Simulation summary

BiCs2Sb (P212121, #19) by DFT-HSE06 → calculated E_g^dir 0.95 eV, calculated electronic band gap E_g with SOC included 0.70 eV
CuSbSeTe (Cmc21, #36) by DFT-HSE06 → calculated E_g^dir 0.78 eV, calculated electronic band gap E_g with SOC included 0.58 eV, density ρ 5.71 g cm⁻³, energy relative to competing phases 36 meV per atom
Be4O7W (F-43m, #216) by DFT-HSE06 → calculated E_g^dir 4.15 eV
Bi2NaNbO6 (Pa-3, #205) by r2SCAN+U → calculated E_g^dir 3.56 eV
AgCu3P10Sn (R3m, #160) by DFT-HSE06 → calculated E_g^dir 1.66 eV, density ρ 4.15 g cm⁻³, energy relative to competing phases 32 meV per atom
CsGd2NaS4 (R-3m, #166) by DFT-HSE06 → calculated E_g^dir 3.10 eV
AgBa4Ca2Hf8NdO24 (P1, #1) by DFT-HSE06 (remark: 4f levels left out) → calculated E_g^dir 5.02 eV
BC2F13OS (P1, #1) by DFT-HSE06 → calculated E_g^dir 7.59 eV
AlO6ScTe (P-31c, #163) by DFT-HSE06 → calculated E_g^dir 5.40 eV, calculated electronic band gap E_g with SOC included 5.30 eV
As2BaCd2 (Pnma, #62) by HSE06+D3 → calculated E_g^dir 0.85 eV, density ρ 6.60 g cm⁻³, energy relative to competing phases 38 meV per atom; vs observed: As2BaCd2 (P-3m1): band gap = 0.73 eV (powder, photoluminescence)
AlGeN4P (I212121, #24) by DFT-r2SCAN → calculated E_g^dir 3.79 eV
magnesium dititanate (Cc, #9) by DFT-HSE06 → calculated E_g^dir 4.75 eV; vs observed: MgTi2O5 (Cmcm): band gap = 3.6 eV (298 K)